Computed values

CsYTe2 in P-3m1, No. 164; rSCAN; atomic volume: 40.1 A^3/atom
Hf2TiSe4S2 in P-1, No. 2; PET-MAD-S 1.6 (machine-learned potential) (remark: doubtful: it includes the strain energy of another functional's geometry); mixing energy relative to Hf2TiSe6 and Hf2TiS6 in the R-3 structure: 2.064 meV atom⁻¹
Sn4TiS4Se6 in P3m1, No. 156; rVV10 (remark: doubtful: the gap is so narrow that the bands may be inverted); directionally averaged hole effective mass (harmonic mean): 0.903 m0
ScCdInO4 in R3m, No. 160; DFT-PBEsol; elastic stiffness coefficient c13: 97.05 GPa; elastic stiffness coefficient c33: 237.0 GPa; elastic stiffness coefficient c44: 25.16 GPa; Poisson's ratio νH in the Hill approximation: 0.388; longitudinal wave velocity of the polycrystalline aggregate: 5.766 km s⁻¹; transverse elastic wave velocity in the polycrystal: 2.465 km s⁻¹
ZnMg2 in I4/mcm, No. 140; DFT-HSE06; atomic volume: 20.1 A^3/atom
beta-tellurium trioxide; DFT (LDA); atomic volume: 11.1 A^3/atom; vs experimental value: volume = 11.35 Å³/atom (diffraction)
InAl2PSb2 in P3m1; DFT-r2SCAN; unit-cell edge length a: 4.282 angstrom; lattice parameter c: 10.61 angstrom; crystallographic density Dx: 4.369 g cm⁻³; average nearest-neighbor distance: 2.599 angstrom
cobalt monoboride in P63/mmc, No. 194, with the lattice vectors of PtB; DFT-r2SCAN; magnetic moment per atom: 0.85 μ_B/atom
Cs2KCoH6 in Fm-3m, No. 225; DFT-HSE06; calculated energy band gap: 4.14 eV
vacancy-ordered double perovskite rubidium hexabromotellurate; DD-r2SCANH; calculated energy band gap: 3.54 eV; vs experimental value: optical gap = 2.19 eV (optical)
SrMgOTe in P63mc, No. 186; SevenNet-l3i5 (machine-learned potential); atomic volume: 25.4 A^3/atom
Ti2NbZn3 in P4/mmm; DFT-PBEsol; elastic stiffness coefficient c33: 183.3 GPa; elastic stiffness coefficient c44: 113.6 GPa; direction-averaged Drude plasma frequency: 4.781 eV; ħω_p,ab: 5.357 eV; unscreened plasma frequency along c: 3.341 eV; orientation-averaged ρλ product: 9.029 10⁻¹⁶ Ω m²
Hf2Zn in I4/mmm, No. 139; DFT-r2SCAN; phonon-induced electrical resistivity parallel to the basal plane at 300 K: 27.15 micro-ohm cm; phonon contribution to the c-axis resistivity at 300 K: 49.76 micro-ohm cm; electron-phonon coupling parameter: 0.483; 300 K electron mean free path: 4.392 nm
PbZn3Hg2S5Se in Cm, No. 8; r2SCAN-L (remark: doubtful); directionally averaged hole effective mass (harmonic mean): 0.739 m0
RbKAuAs in P21/m, -2.25% biaxial strain in the (010) plane; DFT-r2SCAN; minimum optical phonon frequency ω_min at the Γ point (imaginary modes negative): 37.88 cm-1
LaCu2GeSi in I4mm, No. 107; HISS; near-Fermi-level density of states (DOS, window half-width ≈ 0.2 eV): 0.225 states/eV per atom; Hill shear modulus: 70.21 GPa; Hill-averaged Young's modulus: 172.5 GPa; elastic stiffness coefficient c11: 198.3 GPa; elastic stiffness coefficient c12: 45.14 GPa; elastic stiffness coefficient c13: 76.34 GPa
TaRuRhGa in F-43m; DFT (LDA); atomic volume: 14.2 A^3/atom
ordered LiCaBr0.5Cl2.5 in P1, No. 1; DFT-r2SCAN; highest phonon frequency at q = 0 for the cell used in the calculation: 282.1 cm-1; mixing energy relative to LiCaCl3 and LiCaBr3 in the R3c structure: 3.058 meV atom⁻¹
Li3CuAg2At6 in P31m, No. 157; DFT-PBEsol; atomic volume: 34.4 A^3/atom
Ag3SbS2TeSe in P1, No. 1; DFT-r2SCAN; mean Te–neighbor distance (4 nearest neighbors): 2.792 angstrom
barium thiosilicate in P21/m, No. 11; DFT-r2SCAN (remark: doubtful); directionally averaged hole effective mass (harmonic mean): 0.793 m0
Ba3CaS4 in Cmmm; DFT-r2SCAN (remark: doubtful); me*: 0.45 m0
Au3InSnBi in R3, No. 146; DFT (LDA); near-Fermi-level density of states (DOS, window half-width ≈ 0.2 eV): 0.414 states/eV per atom
In2Ga2NSb3 in Cm, No. 8, P = 3 GPa; DFT-PBEsol (remark: without LO-TO splitting); top zone-centre optical mode: 570 cm-1